Calculated properties

When Y(OH)3 (P63/m) is measured, the volume is 8.59 Å³/atom (diffraction).
Task: estimate the r2SCAN+rVV10 result for Y(OH)3 (P21).
Answer: volume 8.5 Å³/atom

Task: estimate the DFT-PBE result for Si7Sb (I-42m).
Answer: volume 21.9 Å³/atom

Q: What does DFT-r2SCAN give for KNaNi2F6 (Pmn21)?
A: The volume is 12.2 Å³/atom.

Task: estimate the HSEsol result for LiLaSiS4 (Ama2).
Answer: volume 21.3 Å³/atom

Task: estimate the r2SCAN+D3 result for HgTaS2 (R-3m).
Answer: volume 21.4 Å³/atom

Task: estimate the DFT-PBE result for La2Lu2Hf3O12 (P-1).
Answer: volume 14.0 Å³/atom

Q: What does DFT-r2SCAN give for MgNiP (P63/mmc)?
A: The volume is 14.8 Å³/atom.

Task: estimate the DFT-r2SCAN result for Sc2Ta3N5 (P-6m2).
Answer: volume 10.7 Å³/atom

Task: estimate the DFT-r2SCAN result for LiPmO2 (P4/mmm).
Answer: volume 11.9 Å³/atom

Task: estimate the r2SCAN+rVV10 result for NaVF3 (Fddd).
Answer: volume 13.7 Å³/atom

Q: What does r2SCAN+rVV10 give for Y(BH4)Br2 (C2/m)?
A: The volume is 17.7 Å³/atom.

Task: estimate the DFT-r2SCAN result for NaNi2O4 (P21/m).
Answer: volume 10.9 Å³/atom

Q: What does DFT-r2SCAN give for LaTbNi4Sb4 (P4mm)?
A: The volume is 19.7 Å³/atom.

Experiment gives SrI2 (Pbca) a volume of 41.45 Å³/atom (diffraction).
Task: estimate the r2SCAN+rVV10 result for SrI2 (C2/m).
Answer: volume 55.7 Å³/atom

Q: What does DFT-r2SCAN give for LuCd2Al (Fm-3m)?
A: The volume is 21.0 Å³/atom.

Q: What does DFT-r2SCAN give for SrNi4Cu (P-6m2)?
A: The volume is 14.3 Å³/atom.

Task: estimate the r2SCAN+rVV10 result for SrNiN (Cmcm).
Answer: volume 18.1 Å³/atom

Q: What does DFT-r2SCAN give for Na3GaS3 (P21/c)?
A: The volume is 22.4 Å³/atom.

Q: What does DFT-r2SCAN give for MgBe5P4 (P21/c)?
A: The volume is 13.8 Å³/atom.

When BiOCl (P4/nmm) is measured, the volume is 18.52 Å³/atom (diffraction).
Task: estimate the DFT-r2SCAN result for BiOCl (P4/ncc).
Answer: volume 22.0 Å³/atom

Task: estimate the HSEsol result for Tl4Ge3Br12 (I4/mmm).
Answer: volume 30.1 Å³/atom

Task: estimate the DFT-r2SCAN result for Tl3TaSe6 (C2).
Answer: volume 32.7 Å³/atom

Q: What does DFT-r2SCAN give for Ca2TiTaO6 (P21/c)?
A: The volume is 11.8 Å³/atom.

Task: estimate the DFT-r2SCAN result for Cs2CoP2 (Cmcm).
Answer: volume 30.2 Å³/atom

Task: estimate the DFT-HSE06 result for Ag2SrGeO4 (I222).
Answer: volume 14.8 Å³/atom

Q: What does DFT-r2SCAN give for Ni7Pt5Ge6 (Amm2) (nonmagnetic calculation)?
A: The volume is 13.3 Å³/atom.

When FeB2 (P6/mmm) is measured, the volume is 8.12 Å³/atom (diffraction).
Q: What does DFT-r2SCAN give for FeB2 (P6/mmm)?
A: The volume is 8.1 Å³/atom.

Q: What does DFT-r2SCAN give for RuO2F (C2/c)?
A: The volume is 11.7 Å³/atom.

Q: What does vdW-DF3-opt2 give for NdBiCuO4 (I4mm)?
A: The volume is 13.9 Å³/atom.

Task: estimate the DFT-r2SCAN result for Na5Fe6Ge2As4 (Cm).
Answer: volume 19.8 Å³/atom

Task: estimate the DFT-r2SCAN result for Cu3MnFeS4 (F-43m).
Answer: volume 17.1 Å³/atom

Task: estimate the r2SCAN+D4 result for HP2O2F3 (P21).
Answer: volume 14.4 Å³/atom